First-principles data

tetragonal CeRu2Si2 in I4/mmm
functional: LDA+U
magnetization M: 0.0 μB per atom

tetragonal CdPbSeTe in P4/nmm, using the CdHgSeTe cell parameters
functional: DFT (PBEsol)
computed electronic band gap: 0.0 eV

monoclinic PS3F in Pc, biaxially strained by +3.6% in the (100) plane, cell otherwise fixed
functional: HSE06+D3
electron band mass: 1.71 m₀

orthorhombic CSe2 in Cmce
functional: r2SCAN+D3(BJ)
mass density: 3.262 g/cc
mean NN distance: 1.696 Å
cell length a: 6.635 Å
b-axis lattice constant: 5.844 Å
unit-cell edge length c: 8.925 Å
mean first-shell distance at the Se site: 1.696 Å

tetragonal CaZn2Si2 in I4/mmm
functional: r2SCAN meta-GGA
remark: doubtful
mean distance d_avg of the 4 nearest atoms from the Zn site: 2.505 Å

Pb5SnS5Se in Pm
functional: PET-MAD-S 1.6 (machine-learned potential)
remark: without LO-TO splitting
highest-frequency Γ mode without LO–TO splitting: 230 cm^-1

Mg3Hg3S4Se2 in P3m1
functional: r2SCAN meta-GGA
computed minimum direct band gap: 0.604 eV

monoclinic C6N4 in P21/c
functional: r2SCAN+D3(BJ)
atomic volume: 15 A^3/atom

SrPdAl in P-62m, on the lattice of SrPdIn
functional: AM05
D(E) averaged from about 0.2 eV below to about 0.2 eV above EF: 0.587 states/eV per atom

Nb3TeCl7 in P3m1
functional: DFT-LDA
computed minimum direct band gap: 0.653 eV

trigonal ScInSi2 in P-3m1, using the ScAlSi2 cell parameters
functional: HSE06 hybrid DFT
D(E) averaged from about 0.2 eV below to about 0.2 eV above EF: 0.179 states/eV per atom

Pt5Al3 in Pbam
functional: BEEF-vdW
heat of formation: -0.9 eV atom⁻¹
measured: formation enthalpy = -704 kJ/mol (quoted from the de Boer and Pretorius compilations)

HgZn3SeTe3 in Amm2
functional: Stillinger-Weber (force field)
lowest zone-centre optic mode frequency (negative when imaginary): 54.45 cm^-1

cubic Lu4NO3 in Pm-3m
functional: r2SCAN meta-GGA
D(E) averaged from about 0.2 eV below to about 0.2 eV above EF: 0.296 states/eV per atom
arithmetic mean of the Voigt and Reuss shear moduli: 107.3 GPa
polycrystalline Young's modulus (Hill): 266.0 GPa
second-order elastic constant C11: 376.2 GPa
second-order elastic constant C12: 67.38 GPa
second-order elastic constant C44: 83.79 GPa

monoclinic C in C2/m, +1% [100] uniaxial strain
functional: MACE-MPA-0 (machine-learned potential)
strain energy: 2.157 meV atom⁻¹
tension-positive uniaxial stress: 11.21 GPa

tetragonal Cu4NiAl5 in P4/mmm
functional: MS1
D(E) averaged from about 0.2 eV below to about 0.2 eV above EF: 0.228 states/eV per atom

rhombohedral Sn3Si2 in R3m, -0.8% [11-20] uniaxial strain
functional: GFN1-xTB (tight binding)
strain energy: 0.344 meV atom⁻¹
tension-positive uniaxial stress: -0.481 GPa

MnS in P63mc
functional: HSE12s
remark: not the ground state
computed electronic band gap: 2.5 eV

tetragonal NpFe2Si2 in I4/mmm, biaxially strained by +4.5% in the (001) plane, cell otherwise fixed
functional: PBEsol+SOC
remark: doubtful
magnetization M: 0.0 μB per atom

monoclinic C2H4N2O2 in P21/c
functional: HSE06+D3(BJ)
remark: doubtful: it includes the strain energy of another functional's geometry
heat of formation: -0.5 eV atom⁻¹
measured: formation enthalpy = -331 kJ/mol (from enthalpy of combustion)

orthorhombic Sn2C5Si in Pmm2
functional: OFR2
atomic volume: 13 A^3/atom

hexagonal TaMnPd6 in P-6m2
functional: DFT (PBEsol)
atomic volume: 15 A^3/atom

tetragonal Pd8Al in I4/mmm
functional: MACE-MPA-0 (machine-learned potential)
arithmetic mean of the Voigt and Reuss shear moduli: 45.71 GPa
polycrystalline Young's modulus (Hill): 124.7 GPa
second-order elastic constant C11: 236.4 GPa
second-order elastic constant C12: 88.37 GPa
second-order elastic constant C13: 136.8 GPa
second-order elastic constant C33: 174.4 GPa

orthorhombic CaGa2Se2Te2 in Cccm, +1.2% biaxial strain parallel to (001)
functional: r2SCAN meta-GGA
electron band mass: 0.35 m₀